* BiGeSbTe4 (R3m), free-standing 2D crystal, thickness of 2 layers: DFT-LDA (remark: doubtful) vacuum work function 5.37 eV
* MoRu (P-6m2), (11-20) surface, 9.6 Å thick film: GGA-PBEsol vacuum work function 4.35 eV
* PbSSeSn, neutral Pb-on-Se antisite defect (Pb_{Se}) in a sheet, supercell size: 36 atoms: DFT-LDA (remark: doubtful) vacuum work function 4.34 eV
* BaGeScSi, (010) thin film, around 8 Å in thickness, indices relative to the ordered structure's axes, outermost Ge exchanged for Sn: revPBE vacuum work function 2.19 eV
* CoFe2Pt (Pmmm), (110) surface, 8.5 Å thick film: rSCAN vacuum work function 4.94 eV
* orthorhombic Te2W, free-standing 2D crystal, 1 monolayer: DFT-LDA vacuum work function 4.57 eV [expt.: Te2W (Pmn21): work function 4.9 eV ((001) face, laser ARPES)]
* CNZr4 (Cmmm), (010) surface, 7.7 Å thick film: GGA-PBEsol vacuum work function 3.25 eV
* Fe3Re (P63/mmc), (0001) surface, 4.0 Å thick film: r2SCAN meta-GGA (remark: doubtful) vacuum work function 4.96 eV
* CoFe5Ni2 (Cmm2), (010) surface, 7.7 Å thick film: vdW-DF-cx vacuum work function 4.70 eV
* CdCu2Sn (P-6m2), (11-20) surface, 6.3 Å thick film: GGA-PBE vacuum work function 4.31 eV
* MoSi6W2 (C222), (001) surface, 19.8 Å thick film: r2SCAN+rVV10 vacuum work function 4.23 eV
* HfTaTe4 (P2/m), free-standing 2D crystal, 1 monolayer: rev-vdW-DF2 vacuum work function 4.64 eV
* ZrTiSi2 (Pmn21), (010) surface, 20.3 Å film: r2SCAN meta-GGA vacuum work function 2.52 eV
* Ag3Au (P63/mmc), (0001) surface, 4.7 Å thick film: GGA-PBEsol vacuum work function 4.93 eV
* In, (001) film, about 7 Å thick, with Sn for the outermost In: GGA-PBE (remark: doubtful) vacuum work function 3.81 eV
* Al2Cd (I4/mmm), (100) surface, 10.6 Å thick film: GGA-PBE vacuum work function 4.02 eV
* Hg2PBr (R3m), sheet, 3 layers: PBE+D3(BJ) (remark: doubtful) vacuum work function 3.85 eV
* clinocervantite (O2Sb), (001) surface, 9.1 Å thick film: PBE+D3(BJ) vacuum work function 5.34 eV
* V2ClF2Br3, sheet: GGA-PBE (remark: doubtful) vacuum work function 5.82 eV
* Au3Bi (Pmmn), (001) surface, 12.3 Å thick film: GGA-PBE vacuum work function 4.12 eV
* ZnTeO4 (Pnma), (100) surface, 14.6 Å film: r2SCAN meta-GGA vacuum work function 6.19 eV
* AsNbSi (P4/nmm), (100) surface, 10.4 Å thick film: GGA-PBE vacuum work function 4.44 eV
* CSi (R3m), (11-20) surface, 4.6 Å thick film: HSE06 hybrid DFT (remark: doubtful: the step to a band edge, which was taken from another method's bands, may not hold here) vacuum work function 5.01 eV [expt.: CSi (alpha, P63mc): work function 4.6 eV (300 K)]
* TiNbO4 (Cmmm), (100) surface, 13.4 Å film: GGA-PBE vacuum work function 4.76 eV